{"formula": "AlB2N2P", "sg": "P3m1, trigonal", "xc": "rVV10", "bulk modulus B0 [GPa]": 88}
{"formula": "U2Fe2Sn intermetallic", "sg": "P4/mbm, tetragonal", "case": "(100) face, 3.6 Å film", "xc": "PBEsol", "remark": "doubtful", "nearest-neighbor distance averaged over all atoms [Å]": 2.378, "vertical distance between the film's topmost and bottommost nuclei [Å]": 2.480, "minimum interatomic distance [Å]": 2.356}
{"formula": "BaRhO6I", "sg": "P312, trigonal", "case": "neutral He at an interstitial site (He_{i}), 27-atom cell, from the pure elements", "xc": "TM", "remark": "doubtful: it includes the strain energy of another functional's geometry", "energy of formation [eV]": 0.10}
{"formula": "VPt2Se4Te2", "sg": "C2/m, monoclinic", "case": "neutral Te-site vacancy (v_{Te}), 27-atom cell", "xc": "r2SCAN+D3(BJ)", "mean outward displacement of first-shell atoms from the defect site [Å]": 0.170, "maximum host-atom displacement Δr_max [Å]": 0.335}
{"formula": "Y4ScSe4", "sg": "I4/m", "case": "(110) surface, 12.3 Å film", "xc": "HSE06", "theoretical band gap [eV]": 0.00}
{"formula": "Pb2O3", "sg": "P21/c", "case": "(001) surface, 10.8 Å film", "xc": "r2SCAN+rVV10", "CBM depth below vacuum [eV]": 4.51}
{"formula": "CoCu6 intermetallic", "sg": "R-3m, rhombohedral", "xc": "PET-OMat-S (machine-learned potential)", "bulk modulus B0 [GPa]": 150}
{"formula": "calcium platinum silicide (Ca3Pt4Si2)", "sg": "C2/m, monoclinic", "xc": "SevenNet-0 (machine-learned potential)", "modulus of rigidity (Hill average) [GPa]": 19.59, "VRH Young's modulus [GPa]": 54.23, "Poisson's ratio (Voigt–Reuss–Hill average)": 0.384, "longitudinal wave velocity of the polycrystalline aggregate [km/s]": 3.483, "shear sound speed (polycrystalline) [km/s]": 1.511, "elastic Debye temperature θD [K]": 185.4}
{"formula": "calcium copper oxide (CaCu6O8)", "sg": "Fm-3m, cubic", "case": "Li substitutional on Cu (Li_{Cu}), 1 in 24", "xc": "PBEsol", "density of states within about 0.4 eV of the Fermi energy [states/eV per atom]": 0.469}
{"formula": "VMoNi14", "sg": "Imm2", "xc": "LDA (VWN)", "theoretical band gap [eV]": 0.00}
{"formula": "thallium mercury tin selenide (Tl2HgSnSe4)", "sg": "I-42m, tetragonal", "expt.": "band gap 1.26 eV", "xc": "HSE06", "theoretical largest gap near EF [eV]": 1.307, "theoretical HOMO-LUMO gap [eV]": 1.307}
{"formula": "MgRh2Pt intermetallic", "sg": "P4/mmm, tetragonal", "case": "Ca substitutional on Mg (Ca_{Mg}), 1 in 8", "xc": "r2SCAN", "substitutional energy [eV]": 0.51}
{"formula": "zirconium copper arsenide (Zr4CuAs)", "sg": "P4/mcc, tetragonal", "case": "(101) face, 6.2 Å film", "xc": "r2SCAN", "E_surf [J/m2]": 1.74}
{"formula": "Mo2S3Te", "sg": "Pmc21", "case": "neutral Mo-on-Te antisite, 24-atom cell", "xc": "HSE06", "theoretical largest gap near EF [eV]": 1.004, "theoretical HOMO-LUMO gap [eV]": 1.004, "total magnetization of the cell [μ_B]": 2, "maximum local spin moment [μ_B]": 2.297}
{"formula": "AlGaIn6N6As2", "sg": "Cm", "xc": "r2SCAN+rVV10", "density of states within about 0.4 eV of the Fermi energy [states/eV per atom]": 0.077, "formation energy referenced to the Pm phases of AlIn3N3As and GaIn3N3As [meV per atom]": -0.475}
{"formula": "LaIrGa3", "sg": "I4mm", "case": "(100) surface, 4.3 Å film", "xc": "r2SCAN", "E_surf [J/m2]": 1.21}
{"formula": "Ir5Rh4", "sg": "I4/mmm", "case": "(001) surface, 7.6 Å film", "xc": "PBEsol", "work function φ [eV]": 5.50}
{"formula": "zinc gallium selenide (ZnGa2Se4)", "sg": "P-42m, tetragonal", "case": "Al substitutional on Ga (Al_{Ga}), 1 in 8", "expt.": "undoped ZnGa2Se4 (phase not stated): band gap 2.2 eV (298 K, approximate; structure uncertain)", "xc": "HSE06", "theoretical largest gap near EF [eV]": 2.254, "theoretical HOMO-LUMO gap [eV]": 2.254}
{"formula": "YAgSTe", "sg": "C2/m, monoclinic", "xc": "r2SCAN", "length of lattice vector a [Å]": 7.812, "lattice parameter b [Å]": 4.514, "c-axis lattice parameter [Å]": 11.97, "density [g/cm^3]": 5.745, "nearest-neighbor distance averaged over all atoms [Å]": 2.772, "mean separation ⟨d⟩ between sulfur and its 7 closest neighbors [Å]": 2.982}
{"formula": "cuprite Cu2O(311) surface", "case": "6.4 Å film", "expt.": "Cu2O (cuprite, Pn-3m): electron affinity 3.2 eV", "xc": "HSE06", "CBM depth below vacuum [eV]": 3.59}
{"formula": "strontium sulfide (SrS3)", "sg": "Aea2, orthorhombic", "case": "(100) face, 16.9 Å film", "xc": "HSE06", "valence band maximum below the vacuum level [eV]": 5.03}
{"formula": "LuHCl", "sg": "R-3m, rhombohedral", "case": "2D sheet, 3 layers", "xc": "r2SCAN+D3(BJ)", "height difference Δz between the highest and lowest atoms [Å]": 23.84}
{"formula": "BaHfS3", "sg": "R-3c", "xc": "HSE06", "theoretical band gap [eV]": 1.99}
{"formula": "spinel CdCr2S4", "sg": "Fd-3m, cubic", "case": "P substitutional on S (P_{S}), 6.25% P", "expt.": "undoped CdCr2S4 (spinel, Fd-3m): optical gap 1.57 eV (absorption edge)", "xc": "r2SCAN", "theoretical largest gap near EF [eV]": 0.758, "theoretical HOMO-LUMO gap [eV]": 0.000}
{"formula": "WCr4Al intermetallic", "sg": "F-43m, cubic", "case": "Sb substitutional on Cr (Sb_{Cr}), 1 in 16", "xc": "r2SCAN", "length of lattice vector a [Å]": 6.797, "average nearest-neighbor distance at the 6-coordinate dopant site [Å]": 2.522, "ΔV_atom/V_atom [%]": 3.476}
{"formula": "sodium uranium oxide (Na4UO5)", "sg": "I4/m, tetragonal", "case": "(001) face, 6.9 Å film", "xc": "N12", "valence band maximum below the vacuum level [eV]": 3.77}
{"formula": "titanium niobium carbide (TiNbC2)", "sg": "P4/mmm, tetragonal", "case": "(110) face, 4.4 Å film", "xc": "r2SCAN", "nearest-neighbor distance averaged over all atoms [Å]": 2.130, "vertical distance between the film's topmost and bottommost nuclei [Å]": 2.245, "minimum interatomic distance [Å]": 2.128}
{"formula": "Mg2SeTe", "sg": "P4/mmm", "case": "(110) surface, 11.4 Å film", "xc": "SevenNet-0 (machine-learned potential)", "E_surf [J/m2]": 0.12}
{"formula": "WPt14Pd intermetallic", "sg": "P4/mmm, tetragonal", "case": "Ni substitutional on Pt (Ni_{Pt}) (site 1 of 5), 1 in 28", "xc": "HSE06", "remark": "doubtful", "total magnetization of the cell [μ_B]": 8.122}
{"formula": "Y2Zn2Al intermetallic", "sg": "P4/mbm, tetragonal", "case": "(100) face, 13.8 Å film", "xc": "r2SCAN", "E_surf [J/m2]": 1.30}
{"formula": "neptunium copper germanide (NpCu2Ge2)", "sg": "I4/mmm, tetragonal", "expt.": "ordered moment 1.2 μB (ThCr2Si2 type, for Np)", "xc": "GAM", "density of states within about 0.4 eV of the Fermi energy [states/eV per atom]": 1.198, "spin polarization near the Fermi level [%]": 77.70, "maximum local spin moment [μ_B]": 3.889}
{"formula": "HfNbWC3", "sg": "P3m1", "xc": "PBEsol", "density of states within about 0.2 eV of the Fermi energy [states/eV per atom]": 0.335, "modulus of rigidity (Hill average) [GPa]": 207.1, "VRH Young's modulus [GPa]": 510.3, "elastic modulus C11 [GPa]": 573.6, "elastic modulus C12 [GPa]": 157.3, "elastic modulus C13 [GPa]": 214.4}